Computed values

orthorhombic CuSnAsS4 in Imma | HSE | calculated widest gap near the Fermi level 0.673 eV | calculated gap between filled and empty levels 0.673 eV
wurtzite-stannite Cu2ZnSiS4, Sn_Zn defect, substituted fraction x = 1/4 | HISS | calculated widest gap near the Fermi level 2.778 eV | calculated gap between filled and empty levels 2.778 eV [measured: undoped Cu2ZnSiS4 (orthorhombic, wurtzite-derived, Pmn21): band gap = 3.04 eV]
ZnSe, boron at the zinc position, 1 in 16 | r²SCAN | calculated widest gap near the Fermi level 1.740 eV | calculated gap between filled and empty levels 0.000 eV [measured: undoped ZnSe (F-43m): band gap = 2.82 eV]
monoclinic Lu2AlNbO7 in Cm, neutral Nb_i defect, calculated in a cell of 33 atoms | HSE | calculated widest gap near the Fermi level 3.344 eV | calculated gap between filled and empty levels 1.783 eV | net spin moment of the cell 1 μB | largest spin moment on one atom 0.403 μB
wurtz-kesterite Li2ZnSnSe4 | rSCAN | calculated widest gap near the Fermi level 2.084 eV | calculated gap between filled and empty levels 2.084 eV [measured: band gap = 2.0 eV (powder, diffuse reflectance)]
tetragonal Ga4NAs2Sb in I-4 | LAK | calculated widest gap near the Fermi level 0.336 eV | calculated gap between filled and empty levels 0.336 eV
MgZn6O7 in R3m | PBE0 | calculated widest gap near the Fermi level 3.291 eV | calculated gap between filled and empty levels 3.291 eV
trigonal ordered MoS1.75Se0.25 in P3m1 | HSE06@PBE | calculated widest gap near the Fermi level 1.164 eV | calculated gap between filled and empty levels 1.164 eV
triclinic LiFeO3 in P1, neutral V_O defect (site 6 of 6), calculated in a cell of 30 atoms | HISS (remark: not the ground state; doubtful) | calculated widest gap near the Fermi level 2.209 eV
monoclinic ScIn4GaN6 in Cm, S_N defect (site 5 of 6), substituted fraction x = 1/18 | LDA | calculated widest gap near the Fermi level 0.596 eV | calculated gap between filled and empty levels 0.000 eV
orthorhombic ordered CsLi2As0.5Sb0.5 in Pmm2, Zn_Li defect (next to 1 As, 3 Li and 2 Sb), substituted fraction x = 1/16 | HSE | calculated widest gap near the Fermi level 0.710 eV | calculated gap between filled and empty levels 0.172 eV | net spin moment of the cell 1 μB | largest spin moment on one atom 0.153 μB
BaY2O4 in Cmcm, F substituting for O (next to 2 Y), 1 in 16 | vdW-DF3-opt2 | calculated widest gap near the Fermi level 2.819 eV | calculated gap between filled and empty levels 0.000 eV
monoclinic Rb2Se2O7 in C2/c | DSH | calculated widest gap near the Fermi level 8.740 eV | calculated gap between filled and empty levels 8.740 eV
monoclinic ordered Mg0.5Zn0.5S0.5Se0.5 in Cm, Cu_Zn defect (site 1 of 3), substituted fraction x = 1/9 | r2SCAN0 | calculated widest gap near the Fermi level 2.019 eV | net spin moment of the cell 1 μB | largest spin moment on one atom 0.531 μB
zinc-blende MgSe in F-43m, S substituting for Se, 1 in 27 | LDA | calculated widest gap near the Fermi level 2.420 eV | calculated gap between filled and empty levels 2.420 eV [measured: undoped MgSe (zinc blende, F-43m): band gap = 4.05 eV (300 K)]
Ag2In2SiSe6 in Cc | GGA-PBEsol | calculated widest gap near the Fermi level 0.321 eV | calculated gap between filled and empty levels 0.321 eV [measured: optical gap = 1.72 eV (single crystal, 200 K)]
scheelite-type CaMoO4 in I41/a, K_Mo defect, substituted fraction x = 1/8 | DD-RSH-CAM (remark: doubtful) | calculated widest gap near the Fermi level 4.128 eV [measured: undoped CaMoO4 (tetragonal scheelite, I41/a): band gap = 4.5 eV (single crystal, optical absorption)]
Ba2MgUO6 in Fm-3m, F substituting for O, 1 in 18 | r²SCAN | calculated widest gap near the Fermi level 1.941 eV | calculated gap between filled and empty levels 0.018 eV
monoclinic RbKSe5 in Cm, neutral V_K defect, calculated in a cell of 28 atoms | LDA | calculated widest gap near the Fermi level 0.761 eV | calculated gap between filled and empty levels 0.000 eV
tetragonal BaGe2As2 in P42mc, Se_As defect, substituted fraction x = 1/16 | HSE | calculated widest gap near the Fermi level 0.677 eV | calculated gap between filled and empty levels 0.000 eV
monoclinic SnGaF5 in C2/c, Au_Sn defect, substituted fraction x = 1/4 | HSE | calculated widest gap near the Fermi level 2.958 eV | calculated gap between filled and empty levels 1.394 eV | net spin moment of the cell 1 μB | largest spin moment on one atom 0.630 μB
orthorhombic Cs2LiBi in Cmcm | LC-ωPBE | calculated widest gap near the Fermi level 5.230 eV | calculated gap between filled and empty levels 5.230 eV
triclinic In2Te3 in P1, Sn_In defect (4-fold site), substituted fraction x = 1/14 | r²SCAN (remark: doubtful: the cells may differ in a second way, such as a distortion that only some of them made, so their differences needn't come from the stated change) | calculated widest gap near the Fermi level 0.260 eV | calculated gap between filled and empty levels 0.000 eV [measured: undoped In2Te3 (sphalerite, high-temperature, F-43m): band gap = 1.0 eV (298 K, approximate)]
stannite-type Cu2ZnSiTe4, Sc_Zn defect, substituted fraction x = 1/5 | r2SCAN+D3(BJ) | calculated widest gap near the Fermi level 0.601 eV | calculated gap between filled and empty levels 0.000 eV [measured: undoped Cu2ZnSiTe4 (tetragonal, I-42m): band gap = 1.47 eV]
Sr2LaNbN4 in Pmn21, neutral N vacancy (site 1 of 3), 32-atom cell | r2SCANh | calculated widest gap near the Fermi level 0.953 eV | calculated gap between filled and empty levels 0.600 eV | net spin moment of the cell 1 μB
alpha-WO3 in P4/nmm, Hf_W defect, substituted fraction x = 1/8 | r2SCAN+rVV10 | calculated widest gap near the Fermi level 1.557 eV | calculated gap between filled and empty levels 0.000 eV [measured: undoped WO3 (P21/c): band gap = 2.7 eV (indirect)]
monoclinic RbCrSnSe4 in Pm | TASK | calculated widest gap near the Fermi level 0.701 eV | calculated gap between filled and empty levels 0.701 eV
CsH2N in P1 | DSH | calculated widest gap near the Fermi level 5.192 eV | calculated gap between filled and empty levels 5.192 eV
cubic K3ReH6 in Fm-3m, Sr_K defect (6-fold site), substituted fraction x = 1/12 | HSE (remark: doubtful) | calculated widest gap near the Fermi level 1.051 eV | calculated gap between filled and empty levels 1.051 eV
orthorhombic ordered In0.25Ga0.75Se in Pmm2, I_Se defect (site 2 of 4), substituted fraction x = 1/16 | HSE06+D3(BJ) | calculated widest gap near the Fermi level 1.122 eV | calculated gap between filled and empty levels 0.000 eV
monoclinic Ba7Sb4O in C2/m, neutral V_Ba defect (site 4 of 4), calculated in a cell of 36 atoms | HSE | calculated widest gap near the Fermi level 0.971 eV | net spin moment of the cell 2 μB | largest spin moment on one atom 0.252 μB
tetragonal ordered Ge0.8Si0.2 in I41/amd, neutral V_Ge defect (next to 4 Ge), calculated in a cell of 50 atoms | HSE | calculated widest gap near the Fermi level 0.318 eV | calculated gap between filled and empty levels 0.000 eV [measured: undoped Ge0.8Si0.2 (alloy, Fd-3m): band gap = 0.86 eV (single crystal)]